* Th3P4-type La₃S₄: r2SCAN+rVV10 enthalpy of formation -2.50 eV per atom [experimental value: formation enthalpy -401 kcal/mol (298 K)]
* B2 IrAl (space group Pm-3m): r2SCAN meta-GGA enthalpy of formation -1.03 eV per atom [experimental value: formation enthalpy -185 kJ/mol, or -0.961 eV per atom (give or take 0.018, by direct synthesis calorimetry)]
* monoclinic SnGeS₃ (space group P2₁/c): r2SCAN0 enthalpy of formation -0.46 eV per atom
* orthorhombic La4310 (space group Cmce): r2SCAN+U enthalpy of formation -2.72 eV per atom
* zinc aluminate spinel: r2SCAN meta-GGA enthalpy of formation -2.88 eV per atom [experimental value: formation enthalpy -2067 kJ/mol (cubic)]
* orthorhombic La₂ZrS₅ (space group Pnma): r2SCAN meta-GGA enthalpy of formation -2.30 eV per atom
* orthorhombic BaV₂O₆·H₂O (space group P2₁2₁2₁): PBE0 enthalpy of formation -2.33 eV per atom
* orthoferrite ytterbium ferrite: BLYP enthalpy of formation -2.23 eV per atom
* B2 HfCo: DFT (PBEsol) enthalpy of formation -0.39 eV per atom [experimental value: formation enthalpy -95 kJ/mol (experimental value quoted from Guo and Kleppa)]
* mullite-type Bi₂Ga₄O₉: SCAN enthalpy of formation -1.75 eV per atom
* scheelite-type barium tungstate (space group I4₁/a): r2SCAN0 enthalpy of formation -2.83 eV per atom [experimental value: formation enthalpy -2.947 eV/atom (298 K)]
* KBiSe2 (space group R-3m): DFT (PBEsol) enthalpy of formation -0.79 eV per atom